Computed values

Within r²SCAN, LaMnO3 (space group Pnma) (-1.6% biaxial strain in the (001) plane) is found to have a volume per atom of 11.8 Å³/atom. Experimentally, unstrained LaMnO3 (Pnma) has a volume of 12.24 Å³/atom (298 K, diffraction).
Within LDA, rhombohedral ordered Sn0.5Ge0.5 (space group R-3m) (under biaxial strain of -1.5% in the (0001) plane) is found to have a volume per atom of 27.6 Å³/atom.